Crystal & Space group & System & Method & Remark & Result & experiment \\
\hline
Al5PAs4 & R3m & +1% biaxial strain in the (0001) plane & GFN1-xTB (tight binding) & - & energy relative to the unstrained cell 1.791 meV/atom; mean in-plane stress, positive in tension 1.301 GPa & - \\
BaZrAu4Al4 & P4mm & at 2 GPa & MACE-MPA-0 (machine-learned potential) & - & volume 20 Å³/atom & - \\
ZnHgSeTe & R3m & - & GGA-PBEsol & - & volume 28 Å³/atom & - \\
CsAu3O2 & P-3m1 & -2.25% biaxial strain in the (10-10) plane & PBE+D3 & - & hole mass (harmonic mean over directions) 0.573 m_e & - \\
In$_{4}$CdZnSe$_{8}$ & C2 & - & GGA-PBE & doubtful: it includes the strain energy of another functional's geometry & formation energy -0.6 eV/atom & - \\
Sn$_{4}$S$_{5}$TeSe$_{2}$ & Cm & - & GGA-PBEsol & - & volume 25 Å³/atom & - \\
TiZrBr$_{3}$Cl$_{3}$ & P31m & - & PBE+D3(BJ) & - & lattice constant a 6.512 Å; lattice constant c 5.965 Å; density 3.678 g/cm³; mean distance to the nearest neighbour 2.510 Å; shortest distance from Zr to its first shell of neighbours 2.512 Å; longest distance from Zr to its first shell of neighbours 3.026 Å & - \\
Sb$_{2}$V$_{2}$O$_{7}$ & Imma & - & PBE+U & - & net magnetic moment 0.0 μB/atom & - \\
Nb$_{3}$TaO$_{8}$ & P2/m & - & GGA-PBEsol & - & formation energy -2.6 eV/atom & - \\
Ag₂H₆SeSO₁₀ & P1 & lattice parameters set to Na₂H₆SeSO₁₀ values & GGA-PBEsol & - & mean distance to the nearest neighbour 1.354 Å; mean distance from the Ag site to its 6 nearest neighbours 2.478 Å & - \\
Sn$_{2}$GeSiN$_{4}$ & Cm & - & PET-OMat-S (machine-learned potential) & - & bulk modulus 111 GPa & - \\
Mn$_{3}$Se$_{2}$ & P4mm & +4.5% shear deformation between [100] and [001] & GGA-PBEsol & - & density of states within about 0.2 eV of the Fermi level 0.770 states/eV per atom; spin polarisation near the Fermi level -28.93 %; largest spin moment on one atom 2.499 μB; energy relative to the unstrained cell 3.964 meV/atom; shear stress 1.853 GPa & - \\
Fe$_{2}$Ni & Fm-3m & - & DFT-LDA & - & net magnetic moment 2.1 μB/atom & - \\
Al₄TeSeS₂ & P3m1 & at p = 6 GPa & DFT-LDA & without LO-TO splitting & highest zone-center phonon frequency 501 cm-1 & - \\
zinc-blende ZnO & - & +5.4% shear deformation between [001] and [110] & GGA-PBEsol & - & theoretical band gap 0.5 eV & unstrained ZnO (zinc blende, F-43m): band gap 3.27 eV \\
BiTlS$_{2}$ & P6$_{3}$/mmc & - & GGA-PBEsol & - & formation energy -0.4 eV/atom & - \\
HfGe$_{4}$SiN$_{8}$ & R3m & - & r2SCAN meta-GGA & - & lattice constant a 5.893 Å; lattice constant c 14.32 Å; density 7.045 g/cm³; mean distance to the nearest neighbour 1.929 Å; shortest distance from N to its first shell of neighbours 1.883 Å; longest distance from N to its first shell of neighbours 2.037 Å & - \\
ZnPdO2 & Pmna & - & SevenNet-0 (machine-learned potential) & - & shear modulus (Hill average) 28.05 GPa; Young's modulus (Hill average) 78.55 GPa; Poisson's ratio (Hill average) 0.401; longitudinal speed of sound in a polycrystal 5.031 km/s; transverse speed of sound in a polycrystal 2.050 km/s; elastic Debye temperature 296.3 K & - \\
Al$_{2}$SeS & R3m & (0001) in-plane biaxial strain of -1.2% & PBE+D3(BJ) & - & volume 22 Å³/atom & - \\
MoW2NbC4 & Pmm2 & - & SCAN & - & density of states within about 0.2 eV of the Fermi level 0.343 states/eV per atom & - \\
rock-salt NaBr & - & (001) in-plane biaxial strain of -1.2% & AM05 & - & volume 26 Å³/atom & unstrained NaBr (Fm-3m): volume 26.65 Å³/atom (305 K, diffraction) \\
HgCdSTe & P3m1 & (0001) in-plane biaxial strain of +1% & GGA-PBEsol & - & volume 30 Å³/atom & - \\
Hf3Zr3Ti2O16 & C2 & - & GGA-PBEsol & doubtful & mean electron effective mass 4.75 m_e & - \\
NbHfN$_{2}$ & P-6m2 & - & GGA-PBE & - & volume 11 Å³/atom & - \\